Calculated properties

When ordered Mg<sub>0.75</sub>Zn<sub>0.25</sub>O in Pm-3m ((001) in-plane biaxial strain of +2%) is calculated with PET-OMat-S (machine-learned potential), the volume is 10 Å³ per atom.
When pyrite-type iridium oxide ((111) in-plane biaxial strain of -1%) is calculated with PET-OMat-S (machine-learned potential), the energy relative to the unstrained cell is 3.427 meV/atom and the mean in-plane stress, positive in tension is -5.557 GPa.
We ran HSE03 on tetradymite-type Bi<sub>2</sub>Se<sub>2</sub>Te and found that its calculated smallest direct gap is 0.870 eV. In experiments on Bi2Se2Te (alloy, R-3m), the band gap is 0.25 eV (ARPES at 10-80 K).
When CdI2-type platinum diselenide ((0001) in-plane biaxial strain of -2%) is calculated with PBE+D3(BJ), the strain normal to the (0001) plane is 2.948 %.
We ran DFT-PBEsol on B<sub>2</sub>Te<sub>5</sub> in I4/m and found that its volume is 25 Å³ per atom.
We ran MACE-MPA-0 (machine-learned potential) on AlTa in Pm-3m and found that its energy relative to the CuPt type structure is 179.0 meV/atom.
We ran EAM (force field) on L12 Cu<sub>3</sub>Au ((001) in-plane biaxial strain of -1.6%) and found that its energy relative to the unstrained cell is 3.713 meV/atom and its mean in-plane stress, positive in tension is -2.990 GPa.
When Y<sub>6</sub>GaC<sub>2</sub>Pb in P4/mmm is calculated with DFT (LDA), the lattice constant a is 4.784 Å, the lattice constant c is 9.565 Å, the density is 6.329 g/cm³ and the mean distance to the nearest neighbour is 2.585 Å.
We ran DFT-r2SCAN on rock-salt TiC in Fm-3m and found that its density of states within about 0.2 eV of the Fermi level is 0.129 states/eV per atom, its shear modulus (Hill average) is 194.1 GPa, its Young's modulus (Hill average) is 467.3 GPa, its elastic constant C11 is 531.5 GPa, its elastic constant C12 is 128.3 GPa and its elastic constant C44 is 189.3 GPa. As measured, TiC (Fm-3m) has a shear modulus of 186 GPa (single crystal, 298 K), a Young's modulus of 450 GPa (fcc), a C11 of 500 GPa, a C12 of 110 GPa (single crystal) and a C44 of 175 GPa (cubic, single crystal, 298 K).
When InScSi<sub>2</sub>O<sub>7</sub> in C2 (at 3 gigapascals) is calculated with DFT-HSE06, the calculated smallest direct gap is 5.585 eV.
We ran DFT-PBE on Pt<sub>3</sub>FeCo<sub>4</sub> in I4/mmm and found that its magnetic moment is 1.4 μB per atom.
When MnP-type nickel monosilicide in Pnma ([001] axis strained uniaxially by -1%) is calculated with PET-OMat-S (machine-learned potential), the volume is 12 Å³ per atom. In experiments on unstrained NiSi (Pnma), the volume is 12.10 Å³/atom (diffraction).